Simulation summary

| formula | space group | case | observed | functional | remark | result |
|---|---|---|---|---|---|---|
| ordered PbSn<sub>3</sub>Se<sub>3.5</sub>S<sub>0.5</sub> | Cm, no. 8 | - | - | HSE06 hybrid DFT | - | calculated minimum direct energy gap 1.082 eV |
| C<sub>8</sub>H<sub>10</sub>N<sub>14</sub>O<sub>4</sub> | P-1, no. 2 | under biaxial strain of -2% in the (001) plane | - | r²SCAN+D4 | doubtful | effective mass of electrons 3.03 m_e |
| C<sub>2</sub>N<sub>2</sub>S<sub>2</sub>Se | Pnma, no. 62 | under biaxial strain of +2.4% in the (001) plane | C2N2S2Se (Pnma): a = 9.89, b = 13.036, c = 4.423 Å (diffraction structure refinement, on the paper's own axes) | r²SCAN+D3(BJ) | - | lattice constant a 9.879 Å; b-axis lattice constant 13.22 Å; lattice constant c 4.210 Å; theoretical density 2.357 g/cm³; avg. NN distance r<sub>NN</sub> 1.462 Å; shortest center-to-vertex distance in the C coordination polyhedron 1.163 Å |
| Li-Lu-Ni-Pb compound LiLuNiPb | F-43m, no. 216 | under biaxial strain of +1% in the (001) plane | - | HSE06 hybrid DFT | doubtful | effective mass of electrons 0.49 m_e |
| Al<sub>5</sub>Sb<sub>3</sub>Te<sub>3</sub> | Pmm2, no. 25 | +1.5% equibiaxial strain in (001), other strain components zero | - | DFT (PBEsol) | - | ΔE vs. the undeformed cell 3.722 meV atom⁻¹; average of the two in-plane principal stresses (tension taken as positive) 1.269 GPa |
| SiSb<sub>4</sub>Se<sub>7</sub> | P-3m1, no. 164 | - | - | PBE0-1/3+SOC | - | calculated minimum direct energy gap 0.784 eV |
| Si<sub>2</sub>BiO<sub>3</sub> | Cmcm, no. 63 | - | - | TPSS | doubtful: it includes the strain energy of another functional's geometry | E<sub>f</sub> -1.01 eV atom⁻¹ |
| Cr-Pd-Ag compound CrPd<sub>9</sub>Ag<sub>2</sub> | P4/mmm, no. 123 | spin-unpolarized | - | r2SCAN meta-GGA | - | density of states within about 0.4 eV of the Fermi energy 1.231 states/eV per atom; E − E(FM start) 1396 meV per Cr atom |
| calcium tin telluride Ca<sub>2</sub>SnTe<sub>3</sub> | P-3m1, no. 164 | - | - | DFT (PBEsol) | - | K<sub>0</sub> 42 GPa |
| C<sub>6</sub>H<sub>5</sub>FN<sub>2</sub>S<sub>2</sub> | P2<sub>1</sub>/c, no. 14 | - | - | rVV10 | - | calculated electronic band gap 2.35 eV |
| ordered LaPd<sub>2</sub>Ga<sub>0.5</sub>Al<sub>1.5</sub> | P-4m2, no. 115 | -2.4% uniaxial strain parallel to [001] | - | MS-PBEl | doubtful | ΔE vs. the undeformed cell 1.695 meV atom⁻¹ |
| P1 Si1 Sn2 Te2 | P4̄m2 | - | - | optB88-vdW | - | calculated electronic band gap 0.00 eV |